Calculated properties

Formula & Symmetry & System & lab value & Method & Result \\
\hline
chalcostibite copper antimony disulphide & Pnma & - & smallest direct gap 1.41 eV (orthorhombic chalcostibite, powder, UV-VIS-NIR diffuse reflectance) & HSE06 hybrid DFT & computed least direct gap 1.68 eV \\
Zr2CuSb3 & P-4m2 & compare: mixture & - & RPBE & band gap in RPBE 0.00 eV \\
ZrCrGe & P4/nmm & - & - & r2SCAN meta-GGA & largest atomic moment 3.10 μB; magnetisation 0.00 T; size of the spin polarisation at Fermi level 0.0 %; lead of parallel spins over the best other order -413 meV per magnetic atom \\
LiAg2F4 & I4/mcm & - & - & r2SCAN meta-GGA & magnetic moment 0.00 μB per atom \\